According to r2SCAN+U, HgCr₂(P₂O₇)₂ [No. 2] has a largest local spin moment inside an integration sphere of 2.41 μB. At the r2SCAN meta-GGA level, Pr₃GeO₅(PO₄) [No. 14] shows a volume per atom of 13.9 Å³/atom. As measured, Pr3GeO5(PO4) (P21/c) has a volume of 13.76 Å³/atom (diffraction). At the HSE06 hybrid DFT level, CuAuGa₂Se₄ [No. 121] shows a calculated minimum direct energy gap of 0.43 eV, a calculated E_gap with SO coupling of 0.37 eV and a calculated lowest direct bandgap including spin-orbit interaction of 0.37 eV. According to r2SCAN meta-GGA, CaZnCl4 [I41/a] has a volume per atom of 23.4 Å³/atom. According to r2SCAN+U, KCeIn2Br6 [R3] has a distance to the convex hull of 43 meV atom⁻¹ and a ρ_calc of 3.71 g/cc. At the r2SCAN meta-GGA level, MgPdO₃ [No. 161] shows a volume per atom of 10.3 Å³/atom. According to r2SCAN meta-GGA, Ho₂CuB₈O₁₆ [No. 55] has an effective valence band density of states (300 K) of 3.1e+20 cm^-3, a splitting between the top valence band and the next same-spin band of 0.00 eV and a magnitude of the VBM offset between spin channels of 0.30 eV. At the r2SCAN meta-GGA level, NiPd₆In [No. 123] shows a ρ × λ (worst axis) of 11.5 ×10⁻¹⁶ Ω m² and a transport spin polarisation of 34 %. According to r2SCAN+rVV10, BaPrAlSe₄ [No. 11] has an electron band mass of 0.58 m_0. At the HSE06 hybrid DFT level, K2Ni2CrSe4 [C2/m] shows a calculated electronic band gap of 0.00 eV. At the r2SCAN meta-GGA level, CaCu₂Si [No. 160] shows a copper 3d occupation number per atom of 9.8, an occupied Cu 3d band centre relative to E_F of -3.62 eV, a silicon 3p occupation number per atom of 3.9 and an occupied Si 3p band centre relative to E_F of -3.29 eV. According to r2SCAN meta-GGA, Rh₄Zn₂InSn [No. 123] has an ε_2 at 0.5 eV excluding the intraband (Drude) term of 13, an ε_2 at 0.75 eV excluding the intraband (Drude) term of 16, an ε_2 at 1 eV excluding the intraband (Drude) term of 23, an ε_2 at 1.25 eV excluding the intraband (Drude) term of 23, an ε_2 at 1.5 eV excluding the intraband (Drude) term of 20 and an ε_2 at 2 eV excluding the intraband (Drude) term of 21. According to r2SCAN meta-GGA, Pd₂Pt₅Ga [No. 55] has a volume per atom of 15.0 Å³/atom. At the r2SCAN meta-GGA level, RhAs₂O₆ [No. 12] shows an elastic stiffness C44 of 63.3 GPa, an elastic stiffness C55 of 71.4 GPa, an elastic stiffness C66 of 106 GPa, an elastic stiffness C15 of 9.3 GPa, an elastic stiffness C25 of 23.4 GPa and an elastic stiffness C35 of 39.2 GPa. According to r2SCAN meta-GGA, RbC₆O₂Br₄ [No. 19] has a bromine 4p occupation number per atom of 5.0 and a bromine 4p band centre (filled states only, valence band top at zero) of -3.57 eV. At the r2SCAN+rVV10 level, the 121Sb Mössbauer resonance in Tl₃Ac₂SbTe₆ [No. 12] shows a Sb Mössbauer isomer shift with respect to InSb of -6.80 mm/s, a Sb quadrupole coupling constant of 1.89 mm/s, a principal component of the electric field gradient at the antimony site of -4.32 ×10²¹ V/m² and a Sb-site field-gradient asymmetry parameter of 0.45.